Within DSH, GaHNaP (P6$_3$mc, hexagonal) is found to have an energy at which optical absorption first reaches 10 per micrometre of 3.982 eV, an optical reflectivity at a wavelength of 589 nm of 18.78 %, a refractive index at 589 nm of 2.530, an extinction coefficient k at 589 nm of 0.000, a refractive index at 193 nm of 2.078 and an extinction coefficient k at 193 nm of 1.997.
Ga$_2$Se$_4$Te (I4/m, tetragonal) was studied in DFT (r2SCAN), where its volume equals 26.8 Å3/atom.
Within DFT-PBEsol, Au$_2$Ni (C2/m, monoclinic) is found to have a formation energy from the elements of 0.06 eV/atom.
Within DFT-PBEsol, NbRu5CuAl5 (I-4m2) is found to have a lowest zone-center optical phonon frequency (negative if imaginary) of 112.9 cm-1.
Within rev-vdW-DF2, AsBrTe (P3m1, trigonal) is found to have an electron band mass of 0.22 m₀.
A 2D sheet of ordered Sn$_{0.5}$Ge$_{0.5}$SSe was studied in HSEsol, where its E$_{vac}$ − E$_{CBM}$ equals 5.52 eV.
BaFS (C2/m, monoclinic) was studied in PET-MAD-S 1.6 (machine-learned potential), where its volume equals 22.7 Å3/atom. Measurements on it find a volume of 22.68 Å³/atom (293 K, diffraction).
Within DFT-PBEsol, CGaMnZr (P$\bar{6}$m2, hexagonal) is found to have a volume of 13.5 Å3/atom.
Within HSE06+D3, fcc Rn is found to have an electron band mass of 0.37 m₀.
Pb$_6$SSe$_3$Te$_2$ (P3m1, trigonal) was studied in DFT (r2SCAN) (remark: doubtful), where its electron band mass equals 0.15 m₀.
BiCa$_2$HfO$_6$ (R3, rhombohedral) was studied in DFT-PBEsol, where its volume equals 13.8 Å3/atom.
BaIrO$_2$ (Cmcm, orthorhombic) (+1% biaxial strain in the (010) plane) was studied in r²SCAN+SOC, where its D(E) averaged from about 0.2 eV below to about 0.2 eV above E$_F$ equals 0.412 states/eV per atom, its ΔE vs. the undeformed cell equals 1.862 meV/atom and its average in-plane stress (σ$_{xx}$ + σ$_{yy}$)/2 (tensile > 0) equals 1.630 GPa.